MnNiP in P-62m, #189 ((0001) biaxial strain, ε = +1.6%) was studied in PBE, where its volume equals 11.6 Å³/atom.
Measurements on ZnS (F-43m) find a volume of 19.09 Å³/atom (diffraction). zinc-blende ZnS was studied in CHGNet 0.3.0 (machine-learned potential), where its volume equals 20.2 Å³/atom.
Within HSE06@PBE, Zn2Ga3AlO8 in R-3m, #166 ((0001) biaxial strain, ε = -1.5%) is found to have a calculated smallest direct gap of 4.876 eV.
WMoN3F3 in Cm, #8 was studied in PET-OMat-S (machine-learned potential), where its shear modulus (Hill average) equals 43.71 GPa, its Young's modulus (Hill average) equals 112.8 GPa, its Poisson's ratio (Hill average) equals 0.290, its longitudinal speed of sound in a polycrystal equals 5.497 km/s, its transverse speed of sound in a polycrystal equals 2.989 km/s and its elastic Debye temperature equals 393.4 K.